anatase-type tin dioxide by HSE -> theoretical minimum vertical gap between the valence and conduction bands 3.95 eV, ρ_calc 6.17 g/cm^3, E_hull (compound itself excluded from the hull) 67 meV per atom; vs expt.: SnO2 (P42/mnm): band gap 3.6 eV (bulk); SnO2 (cassiterite, P42/mnm): density 6.9 g/cm³ (average for mineral)
gold indium telluride (AuIn5Te8) (space group P-42m) by HSE -> theoretical minimum vertical gap between the valence and conduction bands 0.93 eV; vs expt.: AuIn5Te8 (alloy, P-42c): band gap 0.77 eV (UV-vis absorption)
Al2GeTe (space group P-4m2) by HSE -> theoretical minimum vertical gap between the valence and conduction bands 1.80 eV
magnesium lead arsenide (Mg2PbAs2) (space group P63/mmc) by r²SCAN+rVV10 -> theoretical minimum vertical gap between the valence and conduction bands 1.41 eV
ThIrSb (space group F-43m) by HSE -> theoretical minimum vertical gap between the valence and conduction bands 1.07 eV
PbBiCuTeSe2 (space group Pnma) by HSE -> theoretical minimum vertical gap between the valence and conduction bands 0.83 eV, theoretical Eg (with SOC) 0.43 eV, ρ_calc 7.77 g/cm^3, E_hull (compound itself excluded from the hull) 46 meV per atom
Co3IrGe3Sb6Te3 (space group R-3) by HSE -> theoretical minimum vertical gap between the valence and conduction bands 0.83 eV
Sr2Cu2O5 (space group Pnma) by r²SCAN+U -> theoretical minimum vertical gap between the valence and conduction bands 1.07 eV